First-principles data

[hybrid DFT (HSE06)] monoclinic Ba2SrIn2As3P (Cm): volume per atom = 29.8 Å3/atom
[PET-OMAD-S (machine-learned potential)] monoclinic V3Zn6Al2Ga (C2/m): volume per atom = 13.6 Å3/atom
[DFT (LDA)] hexagonal zinc telluride (P63mc), 0.5 GPa: volume per atom = 26.5 Å3/atom; vs lab value: ZnTe (P63mc) at ambient pressure: volume 27.59 Å³/atom (diffraction)
[DFT (r2SCAN)] monoclinic In4BAs2PSb2 (Cm), (001) biaxial strain, ε = -1.6%: volume per atom = 26.3 Å3/atom
[DFT-PBEsol] rhombohedral SnGe8C (R3m): volume per atom = 21.7 Å3/atom
[hybrid DFT (HSE06)] tetragonal V2Ir3 (I4/mmm): volume per atom = 14.0 Å3/atom
[hybrid DFT (HSE06)] α′-CoFe: volume per atom = 11.8 Å3/atom; vs lab value: volume 11.66 Å³/atom (diffraction)
[DFT (r2SCAN)] trigonal Sr3SSe2 (P-3m1), 0.5 GPa: volume per atom = 29.4 Å3/atom
[AM05] rock-salt zinc oxide, (110) biaxial strain, ε = -0.75%: volume per atom = 9.6 Å3/atom; vs lab value: unstrained ZnO (P63mc): volume 11.80 Å³/atom (diffraction)
[DFT (r2SCAN)] monoclinic In2Al2SbAs3 (Cm): volume per atom = 27.0 Å3/atom
[PET-OMAD-S (machine-learned potential)] cubic Sc4Cu3Ru (Im-3m): volume per atom = 16.3 Å3/atom
[DFT-PBEsol] LaRhSi (P4/nmm): volume per atom = 20.4 Å3/atom
[GFN1-xTB (tight binding)] zinc-blende aluminum phosphide: volume per atom = 21.5 Å3/atom
[DFT (LDA)] tetragonal Sn2ClF5 (I4mm): volume per atom = 21.2 Å3/atom
[hybrid DFT (HSE06)] stannite Cu2HgGeTe4 (I-42m): volume per atom = 28.8 Å3/atom
[hybrid DFT (HSE06)] tetragonal cadmium selenide (CdSe) (P42/mnm): volume per atom = 30.5 Å3/atom; vs lab value: CdSe (P63mc): volume 28.05 Å³/atom (diffraction)